Y3Si3O10F (P21/c): calculated and measured properties

Volume. Calculations give 12.4 Å³/atom with DFT-r2SCAN. In the lab it is 12.29 Å³/atom (diffraction).